compound	symmetry	case	method	remark	result	experiment
KTaO₃	Pm-3m, cubic	-2.4% biaxial strain parallel to (001)	GW (G0W0 from PBE)	-	calculated band gap 3.5 eV	unstrained KTaO3 (Pm-3m): band gap 3.5 eV (powder, diffuse reflectance)
TaW₂Ti	Pmmm, orthorhombic	-	PBEsol	-	density of states within about 0.2 eV of the Fermi level 1.185 states/eV per atom; mean Fermi velocity 4.713 10⁵ m/s; shear modulus (Hill average) 68.37 GPa; Young's modulus (Hill average) 187.0 GPa; Poisson's ratio (Hill average) 0.368; longitudinal speed of sound in a polycrystal 4.606 km/s	-
AuIn2	Fm-3m	+3% biaxial strain in the (111) plane	WC+SOC	-	density of states within about 0.2 eV of the Fermi level 0.359 states/eV per atom; mean Fermi velocity 10.89 10⁵ m/s	-
cubic GaP	-	at p = 0.5 GPa	PBE+D3	doubtful	electron effective mass 0.32 electron masses	GaP (F-43m): electron mass 0.25 m_e (n-type, cyclotron mass, B along [100], pulsed-field cyclotron resonance)
TaGa3	Pm-3m	-	LDA	doubtful	mean Fermi velocity 5.141 10⁵ m/s	-
hcp Ag	-	ε_biax = +1% in the (0001) plane, all other strains zero	PBEsol	-	mean distance to the nearest neighbour 2.878 Å; shortest distance from Ag to its first shell of neighbours 2.878 Å; longest distance from Ag to its first shell of neighbours 2.900 Å	-
C15 LaRh₂	-	-	r²SCAN	-	phonon-limited resistivity at 300 K 29 μΩ cm	-
ZnGa₂Se₄	I-4, tetragonal	with the lattice vectors of ZnIn₂Se₄	HSE06@PBE	-	calculated smallest direct gap 2.020 eV	unstrained ZnGa2Se4 (I-4): band gap 2.47 eV (powder, 295 K, diffuse reflectance)
fcc La	-	-	LDA	-	bulk modulus 29 GPa	bulk modulus 24.8 GPa (fcc)
CrW	Pm-3m, cubic	-	r²SCAN	-	density of states within about 0.4 eV of the Fermi level 0.475 states/eV per atom	-
TiTaC₂	R-3m, rhombohedral	-	r²SCAN	-	formation energy -1.0 eV per atom	-
PbHCl	P4/nmm	-	PBE	-	hole mass (harmonic mean over directions) 0.414 m_e	-